| Crystal | Space group | Theory | Remark | Formation energy [eV/atom] | experiment |
|---|---|---|---|---|---|
| FrRbTiCl6 | F-43m | optB86b-vdW | doubtful: it includes the strain energy of another functional's geometry | -2.04 | - |
| CsRbNa2Se2 | P4mm | r2SCAN meta-GGA | - | -1.31 | - |
| intermetallic TiZnGa | No. 187 | SevenNet-l3i5 (machine-learned potential) | - | -0.39 | - |
| intermetallic YIr | No. 194 | optB88-vdW | - | -0.85 | YIr (Pm-3m): formation enthalpy = -132 kJ/mol (powder, direct synthesis calorimetry at 1473 K) |